{"compound": "NpI3", "space_group": "P63/m", "method": "r2SCAN", "remark": "not the ground state; doubtful", "directionally averaged hole effective mass (harmonic mean) [m_e]": 4.627, "Hill shear modulus [GPa]": 10.04, "isotropic Young's modulus in the Voigt–Reuss–Hill (VRH) scheme [GPa]": 25.72, "C11 [GPa]": 25.19, "C12 [GPa]": 11.23, "C13 [GPa]": 24.69}
{"compound": "CdAs2", "space_group": "I4122", "system": "+1.6% (100) biaxial strain, out-of-plane dimension fixed", "method": "HLE17", "remark": "doubtful", "directionally averaged hole effective mass (harmonic mean) [m_e]": 0.293, "measured": "unstrained CdAs2 (I4122): hole mass 0.346 m_e (in the basal plane, cyclotron resonance)"}
{"compound": "C14H6Br2O2", "space_group": "P-1", "system": "at a pressure of 8 GPa", "method": "rVV10", "remark": "doubtful", "directionally averaged hole effective mass (harmonic mean) [m_e]": 3.374}
{"compound": "Cd2ZnS2Se", "space_group": "P3m1", "system": "at a pressure of 3 GPa", "method": "WC", "directionally averaged hole effective mass (harmonic mean) [m_e]": 0.249}
{"compound": "Ba3ZrTi2O9", "space_group": "Amm2", "system": "at a pressure of 3 GPa", "method": "r²SCAN-L", "remark": "doubtful", "directionally averaged hole effective mass (harmonic mean) [m_e]": 1.467}
{"compound": "C3H3N7S3", "space_group": "P-1", "system": "at a pressure of 1.5 GPa", "method": "r²SCAN+rVV10", "remark": "doubtful", "directionally averaged hole effective mass (harmonic mean) [m_e]": 3.989}
{"compound": "K2TiBr4I2", "space_group": "C2/m", "system": "at a pressure of 6 GPa", "method": "SCAN", "directionally averaged hole effective mass (harmonic mean) [m_e]": 0.678, "median of the energy distribution of optical transitions [eV]": 3.808}
{"compound": "CsHgScF6", "space_group": "P312", "method": "PBEsol", "remark": "doubtful: two programs disagree under PBEsol", "directionally averaged hole effective mass (harmonic mean) [m_e]": 6.072}
{"compound": "Tl2ZnF4", "space_group": "I4/mmm", "method": "PBEsol", "directionally averaged hole effective mass (harmonic mean) [m_e]": 1.617}
{"compound": "TiRhCuSn", "space_group": "F-43m", "method": "HSE06", "remark": "doubtful: the gap is so narrow that the bands may be inverted", "directionally averaged hole effective mass (harmonic mean) [m_e]": 0.603}
{"compound": "FePTe", "space_group": "P21/c", "method": "AM05", "remark": "doubtful", "directionally averaged hole effective mass (harmonic mean) [m_e]": 1.024}
{"compound": "ordered Cd2Ge0.5Si0.5O4", "space_group": "P2/m", "method": "SOGGA11", "remark": "doubtful", "directionally averaged hole effective mass (harmonic mean) [m_e]": 2.875}
{"compound": "baddeleyite (ZrO2)", "system": "strained +4.5% in shear between [010] and [100]", "method": "LDA", "remark": "doubtful", "directionally averaged hole effective mass (harmonic mean) [m_e]": 2.664}
{"compound": "C2N2S", "space_group": "Cmce", "method": "mTASK", "directionally averaged hole effective mass (harmonic mean) [m_e]": 2.243}
{"compound": "C4H7BrINTe2", "space_group": "Cc", "system": "+2% uniaxial deformation along [001]", "method": "PBEsol", "directionally averaged hole effective mass (harmonic mean) [m_e]": 2.435, "energy difference ΔE with respect to the unstrained lattice [meV per atom]": 0.233, "uniaxial stress σ (positive in tension) [GPa]": 0.203}
{"compound": "Al2B4PAs5", "space_group": "Cm", "method": "r2SCAN", "directionally averaged hole effective mass (harmonic mean) [m_e]": 0.351}
{"compound": "zinc-blende AlN", "method": "LAK", "remark": "doubtful", "directionally averaged hole effective mass (harmonic mean) [m_e]": 0.711}
{"compound": "O", "space_group": "P41212", "method": "rVV10", "directionally averaged hole effective mass (harmonic mean) [m_e]": 4.308, "largest local magnetic moment (spin contribution) [μ_B]": 0.646}
{"compound": "C2H6Hg", "space_group": "P21/c", "system": "+1.12% shear strain between [001] and [010]", "method": "HSE06+D3", "remark": "doubtful", "directionally averaged hole effective mass (harmonic mean) [m_e]": 2.209}
{"compound": "Al4B3P3As4", "space_group": "R3m", "system": "-0.75% uniaxial deformation along [0001]", "method": "AK13", "directionally averaged hole effective mass (harmonic mean) [m_e]": 0.353}
{"compound": "Sr3WO6", "space_group": "C2/m", "system": "+1% biaxial strain parallel to (010)", "method": "MVS", "directionally averaged hole effective mass (harmonic mean) [m_e]": 2.462}
{"compound": "C8H6N2O2S4", "space_group": "P-1", "system": "at a pressure of 1 GPa", "method": "rVV10", "directionally averaged hole effective mass (harmonic mean) [m_e]": 0.620}
{"compound": "Cu2HgSiS2TeSe", "space_group": "P1", "system": "-3% biaxial strain in the (001) plane", "method": "r2SCAN", "remark": "doubtful", "directionally averaged hole effective mass (harmonic mean) [m_e]": 0.644}
{"compound": "CeNF", "space_group": "R-3m", "system": "strained +5.4% in shear between [1-100] and [0001]", "method": "r2SCAN", "remark": "doubtful", "directionally averaged hole effective mass (harmonic mean) [m_e]": 1.406}